Computed values

compound, symmetry, case, functional, remark, highest-frequency Γ mode without LO–TO splitting [1/cm], lab value
Ge₅C₃, P4̄3m, -1% axial strain in the [001] direction, PET-OMat-S (machine-learned potential), without LO-TO splitting, 600, -
Pd₈PI, P4̄, -, PBE, without LO-TO splitting, 313, -
fluorite-type CoSi2, Fm-3m, -2% uniaxial strain along [111], GFN1-xTB (tight binding), without LO-TO splitting, 348, -
Sr₂WO₄ (strontium tungsten oxide), I4/mmm, -, PET-OMat-S (machine-learned potential), without LO-TO splitting, 642, -
Mn-Co-Ni-Al compound MnCoNiAl, P4mm, -, SevenNet-l3i5 (machine-learned potential), without LO-TO splitting, 354, -
ordered InP₀.₈₇₅As₀.₁₂₅, Cm, -, GFN1-xTB (tight binding), without LO-TO splitting, 451, -
In₃GaSe₃S, P3m1, "biaxial ε_∥ = +3%, (0001) plane", PET-MAD-S 1.6+D3(BJ) (machine-learned potential), without LO-TO splitting, 270, -
ordered Ga₀.₂Al₀.₈Sb, R3m, -, PBEsol, without LO-TO splitting, 325, -
rock-salt LiBr, Fm-3m, -, PBE, without LO-TO splitting, 152, "LiBr (Fm-3m): highest zone-centre phonon 170 cm⁻¹ (film, far-infrared transmission)"
Ti₂Nb₃MoN₆ (titanium niobium molybdenum nitride), Cm, -, PET-OMat-S (machine-learned potential), without LO-TO splitting, 610, -
Ni-Al compound NiAl₂, Fm3̄m, -, PBEsol, without LO-TO splitting, 317, -
wurtzite MgO, P63mc, "-2.4% uniaxial strain along [1-100], other dimensions held", MACE-MPA-0+D3(BJ) (machine-learned potential), without LO-TO splitting, 550, "unstrained MgO (rocksalt, Fm-3m): highest zone-centre phonon 396.5 cm⁻¹ (single crystal, 295 K, infrared reflectance)"